formula	space group	case	lab value	functional	remark	V/N [Å³/atom]
TiMo$_{3}$	Cmmm	-	-	DFT-PBE	-	16
spinel magnesium scandium sulfide	-	-1.5% biaxial strain in the (001) plane	unstrained MgSc2S4 (Fd-3m): volume 21.43 Å³/atom (diffraction)	DFT-PBEsol	-	21
SiGe	P3m1	-	-	DFT-PBE	-	22
CsO	Immm	at 2 GPa	CsO (Immm) at ambient pressure: volume 26.11 Å³/atom (diffraction)	PET-MAD-S 1.6 (machine-learned potential)	-	25
Ga$_{3}$AlAs$_{4}$	P3m1	at 3 GPa	-	DFT (LDA)	-	21
MoAl2	P4/mmm	-	-	DFT-r2SCAN	-	19
CuAu-ordered AlGaN$_{2}$	P-4m2	-	-	DFT-PBE	-	11
GeSi$_{2}$N$_{4}$	Imma	-	-	DFT-r2SCAN	-	9
InScO3	P3m1	+2.4% biaxial strain in the (11-20) plane	-	MACE-MPA-0 (machine-learned potential)	-	13
Ga$_{2}$AlN$_{3}$	R3	-	-	rVV10	-	12
Fe$_{7}$Ru	P-6m2	at 4 GPa	-	DFT-PBEsol	doubtful	10
TiRuO$_{4}$	P-42$_{1}$m	+0.5% biaxial strain in the (100) plane	-	DFT-r2SCAN	-	11
Zr$_{4}$CAs$_{4}$	I4/mmm	-	-	DFT-PBEsol	-	26
wurtzite InAs	P63mc	at 2 GPa	InAs (F-43m) at ambient pressure: volume 27.79 Å³/atom (diffraction)	GFN1-xTB (tight binding)	-	27
La$_{2}$RuAlO$_{6}$	P4/mmm	at 6 GPa	-	PET-OMat-S (machine-learned potential)	-	11
Mg$_{2}$ZnO$_{3}$	Immm	-	-	WC	-	10
DyY	P-6m2	+2.4% uniaxial strain along [0001]	-	PET-OMat-S (machine-learned potential)	-	33
Li$_{3}$Pb	Fm-3m	-	volume 18.69 Å³/atom (diffraction)	revTPSS	-	19
Sc$_{3}$AlN$_{4}$	Pmmm	+1.5% biaxial strain in the (100) plane	-	AM05	-	11
AsI$_{3}$ (arsenic triiodide)	P-31m	-	AsI3 (R-3): volume 40.19 Å³/atom (diffraction)	PET-OMAD-S+D3(BJ) (machine-learned potential)	-	33
Al2GaN3	P3m1	-	-	SevenNet-l3i5 (machine-learned potential)	-	11
β-silicon nitride	P6$_{3}$/m	+0.75% biaxial strain in the (11-20) plane	unstrained Si3N4 (P63/m): volume 10.39 Å³/atom (200 K, diffraction)	MACE-MPA-0 (machine-learned potential)	-	11
Ni$_{3}$In$_{2}$Bi$_{2}$	C2/m	+4.5% biaxial strain in the (100) plane	-	CHGNet 0.3.0 (machine-learned potential)	-	20
Ga$_{4}$Al$_{2}$P$_{3}$Sb$_{3}$	P-4m2	-	-	DFT (LDA)	-	24
InGaP$_{2}$	P3m1	-	-	revPBE+D3(BJ)	-	22
TaNbAsP	Cm	-	-	SevenNet-l3i5 (machine-learned potential)	-	17
Bi$_{3}$AsO$_{7}$	P-1	-1% biaxial strain in the (001) plane	-	DFT-PBE	-	15
Ca$_{2}$N (dicalcium nitride)	R-3m	-	volume 24.02 Å³/atom (298 K, diffraction)	PBE+D3(BJ)	-	23
TiW	Pm-3m	-	-	PET-OMat-S (machine-learned potential)	-	16
VZrS$_{2}$Se$_{2}$	P-3m1	+3% biaxial strain in the (0001) plane	-	PBE+D3(BJ)	-	21
WZrS$_{2}$Te$_{2}$	P3m1	-	-	rVV10	-	25
Zr$_{2}$Nb$_{3}$N$_{5}$	R-3m	-	-	DFT-PBE	-	11